First-principles data

L12 AgPt$_{3}$ (Pm$\bar{3}$m, #221), +0.8% uniaxial strain parallel to [001] | rVV10 | volume: 16.5 Å3/atom; vs experimental value: unstrained AgPt3 (Pm-3m): volume 14.83 Å³/atom (diffraction)
monoclinic AsPTe$_{3}$ (P2/m, #10) | PBEsol+D3 | formation energy per atom: 0.06 eV/atom